Q: What does DFT-r2SCAN give for Pb3SnSe2Te2 [Cm]?
A: The photon energy at which the absorption coefficient reaches 10 μm⁻¹ is 1.379 eV, the reflectivity at 589 nm is 58.77 %, the index of refraction n for 589 nm light is 6.006, the absorption index k at 589 nm is 3.031, the index of refraction n for 193 nm light is 1.098 and the absorption index k at 193 nm is 1.483.

Task: estimate the DFT-PBEsol result for orthorhombic FePtMn$_2$Co$_2$Ni$_2$ [#38] (1 + 1 superlattice).
Answer: density of states within about 0.4 eV of the Fermi energy 1.472 states/eV per atom, spin polarisation near the Fermi level 18.22 % and highest spin magnetic moment among all atomic sites 2.542 μ_B

Task: estimate the DFT-r2SCAN result for Ag2AlInSe4 [P21] (2 + 2 superlattice).
Answer: mean bond length at the In site for 4-fold coordination 2.645 Å and mean bond length at the Al site for 4-fold coordination 2.427 Å

Q: What does rev-vdW-DF2 give for triclinic In$_2$H$_2$SeS [#1] (1 + 1 superlattice)?
A: The formation energy from the elements is -0.34 eV per atom.

Q: What does DFT-PBEsol give for tetragonal CuAgCd$_{10}$ [#123] (2 + 2 superlattice)?
A: The formation energy from the elements is 0.02 eV per atom.

Task: estimate the DFT-r2SCAN result for tetragonal Ru$_2$Co$_2$Cu$_2$AlGa [#99] (1 + 1 superlattice).
Answer: net magnetic moment μ 0.55 μB per atom

Task: estimate the r²SCAN+D3(BJ) result for rhombohedral TiPt$_2$S$_6$ [#148].
Answer: formation energy from the elements -0.79 eV per atom

Q: What does DFT (LDA) give for tetragonal Sr$_2$SiGeO$_6$ [#123] (1 + 1 superlattice)?
A: The reflectivity at 589 nm is 13.93 %, the index of refraction n for 589 nm light is 2.191, the absorption index k at 589 nm is 0.019, the index of refraction n for 193 nm light is 2.446 and the absorption index k at 193 nm is 0.127.

Task: estimate the TM result for tetragonal Pt$_4$CuAuIn$_2$ [#123] (1 + 1 superlattice) (remark: doubtful: it includes the strain energy of another functional's geometry).
Answer: formation energy from the elements -0.37 eV per atom

Task: estimate the DFT-r2SCAN result for cubic Mn$_2$CoIn [#216] (remark: not the ground state; doubtful: two programs disagree under PBEsol).
Answer: absorption index k at 589 nm 3.002

Q: What does PET-OMat-S (machine-learned potential) give for hexagonal MnMoIr$_6$ [#187] (1 + 1 superlattice)?
A: The formation energy from the elements is -0.26 eV per atom.

Task: estimate the HISS+SOC result for tetragonal YNi$_2$B$_2$C (yttrium nickel borocarbide) [#139].
Answer: calculated E$_g$ 0.00 eV
Measurements on it find a band gap of 0 eV (a metal, no gap).